Computed values

Formula & Symmetry & measured & Theory & Average volume per atom [Å3/atom] \\
\hline
strontium ruthenium hydride (Sr$_2$RuH$_6$) & No. 225 & volume = 12.19 Å³/atom (diffraction) & LDA & 11.4 \\
HfZr2TaN4 & P3m1 & - & PBEsol & 11.3 \\